How well do first-principles methods describe BaCu2SiSe4 (P3221)?

### Band gap
| source | value | notes |
|---|---|---|
| r2SCAN meta-GGA | 1.56 eV | calculated |
| expt. | 2.62 eV | powder |